Simulation summary

RaSr2S3 (P-3m1), neutral Ra vacancy, 24-atom cell | DSH (remark: doubtful: the run may have ended in a false, metastable or unconverged electronic or spin state) | calculated widest gap near the Fermi level 3.449 eV | calculated gap between filled and empty levels 0.000 eV
ordered Mg0.25Zn0.75S (I-42m), Be_Mg, 1 in 4 | hybrid DFT (HSE06) | calculated widest gap near the Fermi level 3.716 eV | calculated gap between filled and empty levels 3.716 eV; vs expt.: Mg0.25Zn0.75S (alloy, P63mc): band gap = 3.95 eV (film, 300 K, optical transmission)
ordered In0.75Ga0.25Te0.25S0.75 (Pm), In_Ga^{×}, 32-atom cell | r2SCANh | calculated widest gap near the Fermi level 1.872 eV | calculated gap between filled and empty levels 1.872 eV
Sn4GeS4Se6 (P3m1), Si substituting for Sn (site 2 of 4), 1 in 12 | HSE06+D3(BJ) | calculated widest gap near the Fermi level 0.717 eV | calculated gap between filled and empty levels 0.717 eV